Compound & Space group & Case & Theory & Remark & Result & observed \\
\hline
Pt8GeSi7 & Pm & ε_[001] = -3%, uniaxial & DFT (PBEsol) & - & volume per atom 15 Å3/atom & - \\
dhcp La & P63/mmc & started as P63/mmc & DFT (PBEsol) & - & computed E_gap 0.0 eV & band gap 0 eV (a metal, no gap) \\
Zn7S4Se3 & R3m & R3m-type order, 43% pairs of dissimilar atoms & PBE0 & - & computed E_gap 3.3 eV & - \\
palladium (Pd) & Fm-3m & - & DFT (PBE) & - & electronic DOS in a window of about ±0.2 eV centered on the Fermi energy 2.249 states/eV per atom; mean carrier speed at the Fermi energy 2.694 10⁵ m/s & - \\
gallium aluminum arsenide Ga5AlAs6 & Cm & - & DFT (PBE) & - & computed E_gap 0.4 eV & - \\
V-Co-Pb compound VCo2Pb & Fm-3m & - & PET-OMat-S (machine-learned potential) & - & volume per atom 14 Å3/atom & - \\
cubic cadmium monosulfide & F-43m & - & PET-MAD-S 1.6 (machine-learned potential) & - & ΔE relative to the WZ phase 5.41 meV/atom & - \\
Ti2HfCN2 & P3m1 & - & DFT (PBE) & - & electronic DOS in a window of about ±0.2 eV centered on the Fermi energy 0.367 states/eV per atom & - \\
GdYH2O4 & Pm & - & DFT (PBEsol) & doubtful & hole effective mass (harmonic mean over directions) 1.874 m_e & - \\
SrFeCO2 & P4/mmm & -0.75% uniaxial strain along [001] & RPBE & - & electronic DOS in a window of about ±0.2 eV centered on the Fermi energy 0.334 states/eV per atom; near-EF spin polarization -1.40 %; largest on-site spin moment 2.222 μ_B; strain energy 0.759 meV/atom; uniaxial stress (tension positive) -2.330 GPa & - \\
BeSO4 & I-4 & - & GW (G₀W₀@PBEsol) & - & computed direct band gap 10.53 eV & - \\
W4SeTe7 & P3m1 & - & rev-vdW-DF2 & doubtful & average electron effective mass 0.52 m_e & - \\
ruthenium cobalt nickel silicide RuCo2NiSi8 & P2/m & (100) biaxial strain, ε = -3.6% & DFT (PBE) & - & unit cell dimension a 6.979 Å; unit-cell parameter b 3.694 Å; c-axis length 6.473 Å; theoretical density 5.261 g/cm³; mean distance to the closest neighbouring atom 2.313 Å; shortest Co–neighbor distance in the first coordination shell 2.277 Å & - \\
epsilon-elemental iron & - & - & MACE-MPA-0 (machine-learned potential) & - & volume per atom 10 Å3/atom & Fe (Im-3m): volume 11.77 Å³/atom (300 K, diffraction) \\
molybdenum iron boride MoFeB & Fmmm & (001) biaxial strain, ε = +2% & DFT (PBE) & - & total magnetic moment per atom 0.0 μ_B/atom & - \\
zirconium niobium nitride ZrNb2N3 & Immm & (100) biaxial strain, ε = +1.2% & r2SCAN meta-GGA & - & electronic DOS in a window of about ±0.2 eV centered on the Fermi energy 0.373 states/eV per atom & - \\